DFT results

Calculations on Si5Ge11 (Pm, no. 6) with hybrid DFT (HSE06) yield a calculated band gap of 0.8 eV.
As measured, SiO2 (P3121) has a formation enthalpy of -910.94 kJ/mol (alpha, 298 K). Calculations on quartz (SiO2) (P3121, no. 152) with DFT (PBEsol) yield an energy of formation of -2.9 eV/atom.
Calculations on a D022 Al3Ti(100) slab (I4/mmm, no. 139) (3.8 Å film) with DFT (PBEsol) yield a work function of 4.3 eV.
Calculations on an α-BiLi(110) slab (11.8 Å film) with r2SCAN+D3(BJ) (remark: doubtful: it includes the strain energy of another functional's geometry) yield a surface energy of 0.5 J/m2.
With DFT (PBEsol), we obtain for a perovskite MnYO3(100) slab (5.6 Å film) a net moment of 0.8 μB/atom.
Calculations on a thin film exposing the (100) face of CaN2 (about 9 Å thick) with DFT-LDA yield a work function of 2.4 eV.
Calculations on the (111) surface of fluorite-type CoSi2 (Fm-3m) (9.2 Å film) with DFT (PBEsol) yield a density of states within about 0.2 eV of the Fermi level of 0.666 states/eV per atom.
Calculations on a RuCaO3(100) slab (Pnma, no. 62) (5.5 Å film) with DFT (r2SCAN) yield an electron affinity of 4.3 eV.
In the lab, CsGeBr3 (R3m) shows a = 7.905, c = 9.976 Å (powder X-ray diffraction). With DFT (PBEsol), we obtain for rhombohedral CsGeBr3 a lattice constant a of 7.753 Å and a lattice constant c of 9.596 Å.
With DFT (PBEsol), we obtain for a neutral vacant molybdenum site in Mo2WSi6 (C222, no. 21) (36-atom cell) a calculated gap between filled and empty levels of 0.000 eV.
As measured, the (110) surface of Au (Fm-3m) has a work function of 5.37 eV (fcc, (110) face). Calculations on the (110) surface of Au (Fm-3m) (13.2 Å film) with DFT (PBEsol) yield a work function of 5.1 eV.
With WC, we obtain for AlGa4P3As2 (Imm2, no. 44) (remark: doubtful: it includes the strain energy of another functional's geometry) an energy of formation of -0.4 eV/atom.
Experiment gives ZnS (phase not stated) an electron affinity of 3.9 eV (300 K). Calculations on the (10-10) surface of wurtzite ZnS (P63mc) (13.1 Å film) with DFT-LDA yield an electron affinity of 4.1 eV.
Calculations on CdI2-type MgCl2 with rev-vdW-DF2 yield a hole mass (harmonic mean over directions) of 1.186 m_e.
With DFT (PBE), we obtain for a pyrite-type PdSb2(001) slab (6.6 Å film) (remark: doubtful) a density of states within about 0.2 eV of the Fermi level of 0.304 states/eV per atom.
Calculations on the (010) surface of Nb2AsP (Imm2) (5.1 Å film) with RPBE (remark: doubtful: it includes the strain energy of another functional's geometry) yield a surface energy of 2.3 J/m2.